Computed values

WMoS4 (P-6m2), neutral S vacancy (next to 3 Mo), 24-atom cell; GFN1-xTB (tight binding) (remark: doubtful: it relaxed to a cell whose proportions differ from the given one's by over 8%); calculated widest gap near the Fermi level 0.268 eV; calculated gap between filled and empty levels 0.268 eV; vs measured: undoped WMoS4 (alloy, P63/mmc): band gap 1.4 eV (photoluminescence at ambient conditions)
Ge2Sb2Se5 (P-3m1); r²SCAN+rVV10; electron effective mass 0.16 electron masses
Hf2ZrSe3Te3 (Cm), sheet, 2 layers; PBE+D3(BJ); density of states within about 0.2 eV of the Fermi level 0.188 states/eV per atom
WC-type NbN(112̄0) surface (P6̄m2), 4.4-Å-thick slab; PBE; surface energy 2.9 J/m²
rhombohedral ordered Hf₀.₅Zr₀.₅NiSn (R3m), neutral Ni vacancy defect (next to 1 Hf, 4 Sn and 3 Zr), 24-atom supercell, referenced to the pure elements; PBE (remark: doubtful: it includes the strain energy of another functional's geometry); formation energy 1.6 eV
orthorhombic BaZnOS (Cmcm); GLLB-SC; calculated band gap 4.3 eV; vs measured: band gap 3.9 eV (powder, diffuse reflectance)
hexagonal ordered Mg₀.₂₅Zn₀.₇₅ (P6₃/mmc); PBE; bulk modulus 60 GPa
monoclinic Li₃Cd₃Ag₆Sn₄ (Cm); PBE; mean distance from Li to its 12 nearest neighbours 3.029 Å; mean distance from Cd to its 12 nearest neighbours 3.057 Å